[r2SCAN meta-GGA] MgPt2Zn2Ga2 (R-3m): formation energy = -0.6 eV/atom
[r2SCAN meta-GGA] BaTa(PO4)2 (C2/m): formation energy = -2.8 eV/atom
[r2SCAN+U] Ni2Co(PO4)2 (P21): formation energy = -2.0 eV/atom
[r2SCAN meta-GGA] InGa8 (I4/mmm): formation energy = 0.1 eV/atom
[r2SCAN meta-GGA] NaAsO3NH3 (P63): formation energy = -1.1 eV/atom
[r2SCAN meta-GGA] WNi6Cu (P4/mmm): formation energy = 0.0 eV/atom
[r2SCAN+rVV10] Rb3K2CuSb2 (R-3m): formation energy = -0.5 eV/atom
[r2SCAN meta-GGA] YPSe (P2_1/m): formation energy = -1.6 eV/atom
[r2SCAN meta-GGA] K3AgF6 (P2_1/c): formation energy = -2.3 eV/atom
[r2SCAN meta-GGA] Ta2NbGe6 (C222): formation energy = -0.2 eV/atom
[r2SCAN meta-GGA] ScPt (Cmcm): formation energy = -1.3 eV/atom [lab value: ScPt (Pm-3m): formation enthalpy -209.6 kJ/mol]
[r2SCAN meta-GGA] Er5Si3 (P6_3/mcm): formation energy = -0.8 eV/atom
[r2SCAN+rVV10] PaSe2S (P2_1/m): formation energy = -1.4 eV/atom
[r2SCAN+rVV10] Cs3Ti3Te11 (P2_1/c): formation energy = -0.9 eV/atom
[r2SCAN meta-GGA] Er2Au2Sn (P4_2/mnm): formation energy = -0.9 eV/atom
[r2SCAN meta-GGA] ScRuB2 (Pnma): formation energy = -0.8 eV/atom